r²SCAN gives trigonal BaCaGa2Al2 in P-3m1 (remark: metallic, and in good metals electrons carry most of the heat) a bulk modulus divided by modulus of rigidity of 1.38, a vl of 4.69 km s⁻¹, a transverse sound velocity of 2.85 km s⁻¹, a Debye sound velocity vD of 3.14 km s⁻¹, a characteristic Debye temperature Θ of 314 K and a κph,min of 0.65 W/m·K. r²SCAN+U predicts that Mn3O5F in P-1 (remark: metallic, and in good metals electrons carry most of the heat) has a bulk modulus divided by modulus of rigidity of 2.18, a vl of 8.14 km s⁻¹, a transverse sound velocity of 4.34 km s⁻¹, a Debye sound velocity vD of 4.85 km s⁻¹, a characteristic Debye temperature Θ of 674 K and a κph,min of 2.0 W/m·K. r²SCAN predicts that orthorhombic (H3O)LiSO4 in Pna2_1 has a bulk modulus divided by modulus of rigidity of 2.19, a vl of 5.23 km s⁻¹, a transverse sound velocity of 2.78 km s⁻¹, a Debye sound velocity vD of 3.11 km s⁻¹, a characteristic Debye temperature Θ of 432 K and a κph,min of 1.3 W/m·K. r²SCAN+rVV10 predicts that trigonal La3PTe2 in P-3m1 (remark: metallic, and in good metals electrons carry most of the heat) has a bulk modulus divided by modulus of rigidity of 1.89, a vl of 4.25 km s⁻¹, a transverse sound velocity of 2.37 km s⁻¹, a Debye sound velocity vD of 2.64 km s⁻¹, a characteristic Debye temperature Θ of 248 K and a κph,min of 0.50 W/m·K. r²SCAN predicts that tetragonal ScCo2Ni4 in I4/mmm (remark: metallic, and in good metals electrons carry most of the heat) has a bulk modulus divided by modulus of rigidity of 2.54, a vl of 5.86 km s⁻¹, a transverse sound velocity of 2.98 km s⁻¹, a Debye sound velocity vD of 3.33 km s⁻¹, a characteristic Debye temperature Θ of 433 K and a κph,min of 1.2 W/m·K. r²SCAN+rVV10 gives monoclinic ordered KTe0.5S1.5 in P2_1/c a bulk modulus divided by modulus of rigidity of 1.72, a vl of 3.15 km s⁻¹, a transverse sound velocity of 1.81 km s⁻¹, a Debye sound velocity vD of 2.01 km s⁻¹, a characteristic Debye temperature Θ of 190 K and a κph,min of 0.38 W/m·K. r²SCAN gives V2Ir3Ga in P4/mmm (remark: metallic, and in good metals electrons carry most of the heat) a bulk modulus divided by modulus of rigidity of 2.12, a vl of 5.31 km s⁻¹, a transverse sound velocity of 2.86 km s⁻¹, a Debye sound velocity vD of 3.19 km s⁻¹, a characteristic Debye temperature Θ of 396 K and a κph,min of 1.1 W/m·K. r²SCAN+rVV10 predicts that rhombohedral cadmium sulfide in R3m has a bulk modulus divided by modulus of rigidity of 3.93, a vl of 4.20 km s⁻¹, a transverse sound velocity of 1.83 km s⁻¹, a Debye sound velocity vD of 2.06 km s⁻¹, a characteristic Debye temperature Θ of 210 K and a κph,min of 0.51 W/m·K. In the lab, CdS (hexagonal, point group 6mm, P63mc) shows a transverse speed of sound of 1800 m/s (single crystal, shear mode). In the lab, CdS (wurtzite, P63mc) shows a longitudinal speed of sound of 4.24 km/s and a Debye temperature of 219 K (0 K). r²SCAN gives Sc6Ni2In in Immm (remark: metallic, and in good metals electrons carry most of the heat) a bulk modulus divided by modulus of rigidity of 2.38, a vl of 5.15 km s⁻¹, a transverse sound velocity of 2.67 km s⁻¹, a Debye sound velocity vD of 2.99 km s⁻¹, a characteristic Debye temperature Θ of 325 K and a κph,min of 0.78 W/m·K. r²SCAN predicts that cubic CuCoMn4S8 in F-43m (remark: metallic, and in good metals electrons carry most of the heat) has a bulk modulus divided by modulus of rigidity of 2.36, a vl of 5.54 km s⁻¹, a transverse sound velocity of 2.88 km s⁻¹, a Debye sound velocity vD of 3.22 km s⁻¹, a characteristic Debye temperature Θ of 371 K and a κph,min of 0.94 W/m·K. r²SCAN gives monoclinic Ca2RuP4 in P2_1/c a bulk modulus divided by modulus of rigidity of 1.57, a vl of 6.66 km s⁻¹, a transverse sound velocity of 3.91 km s⁻¹, a Debye sound velocity vD of 4.33 km s⁻¹, a characteristic Debye temperature Θ of 481 K and a κph,min of 1.1 W/m·K. r²SCAN+rVV10 predicts that rhombohedral bismuth telluride in R3m has a bulk modulus divided by modulus of rigidity of 1.83, a vl of 2.57 km s⁻¹, a transverse sound velocity of 1.44 km s⁻¹, a Debye sound velocity vD of 1.61 km s⁻¹, a characteristic Debye temperature Θ of 146 K and a κph,min of 0.28 W/m·K. Experimentally, Bi2Te3 (R-3m) has a longitudinal speed of sound of 2.8 km/s (polycrystal, 300 K, resonant ultrasound), a transverse speed of sound of 1.55 km/s (polycrystal, 300 K, resonant ultrasound), a mean speed of sound of 1.778 km/s (continuous-wave resonance) and a Debye temperature of 164 K (from elastic constants, continuous-wave resonance). r²SCAN+rVV10 predicts that triclinic C16H20Cl2NiO10 in P-1 has a bulk modulus divided by modulus of rigidity of 2.35, a vl of 3.76 km s⁻¹, a transverse sound velocity of 1.96 km s⁻¹, a Debye sound velocity vD of 2.19 km s⁻¹, a characteristic Debye temperature Θ of 305 K and a κph,min of 0.94 W/m·K. r²SCAN gives tetragonal ScTaFeCo in P4mm (remark: metallic, and in good metals electrons carry most of the heat) a bulk modulus divided by modulus of rigidity of 1.90, a vl of 5.06 km s⁻¹, a transverse sound velocity of 2.81 km s⁻¹, a Debye sound velocity vD of 3.13 km s⁻¹, a characteristic Debye temperature Θ of 377 K and a κph,min of 0.97 W/m·K. r²SCAN gives DyMoO4Cl in C2/m a bulk modulus divided by modulus of rigidity of 3.51, a vl of 4.76 km s⁻¹, a transverse sound velocity of 2.16 km s⁻¹, a Debye sound velocity vD of 2.44 km s⁻¹, a characteristic Debye temperature Θ of 281 K and a κph,min of 0.76 W/m·K. r²SCAN gives monoclinic lutetium niobate in C2/m a bulk modulus divided by modulus of rigidity of 3.77, a vl of 5.75 km s⁻¹, a transverse sound velocity of 2.55 km s⁻¹, a Debye sound velocity vD of 2.88 km s⁻¹, a characteristic Debye temperature Θ of 349 K and a κph,min of 1.0 W/m·K.